Calculated properties

Within r2SCAN+D3(BJ)-ATM, As2CuO4 [P4/ncc] (remark: not the ground state) is found to have a net magnetic moment of 0.14 μB/atom. When As2CuO4 (P42/mbc) is measured, the net moment is 0.15 μB/atom (at 1.85 K, by SQUID magnetometry, on randomly oriented crystals).

PrNiB2 [Amm2] (on the lattice of PrNiC2) was studied in DFT-PBEsol, where its net magnetic moment equals 0.42 μB/atom.

Within DFT (LDA), Ge2SeTe [R3m] (+3% uniaxial strain along [1-100], other dimensions held) is found to have a lowest optical phonon at the zone centre (negative if imaginary) of 54.69 cm⁻¹.

Within PET-MAD-S 1.6 (machine-learned potential), SrInF5 [P-1] is found to have a formation energy of -3.32 eV/atom.

Within SevenNet-0 (machine-learned potential), Sr2Bi2S7 [Imma, No. 74] is found to have a formation energy of -0.75 eV/atom.

Within MACE-MPA-0 (machine-learned potential), InGa3P2As2 [R3m] (+3.38% shear strain between [0001] and [1-100]) is found to have an energy relative to the unstrained cell of 2.413 meV/atom and a shear stress of 0.967 GPa.

TaRhCu2 [I-4m2, No. 119] was studied in DFT-PBEsol, where its bulk modulus equals 226 GPa.

Within DFT (LDA), In2AsN [P4/mmm, No. 123] (external pressure of 8 GPa) is found to have a density of states within about 0.2 eV of the Fermi level of 0.381 states/eV per atom and a mean Fermi velocity of 5.864 10⁵ m/s.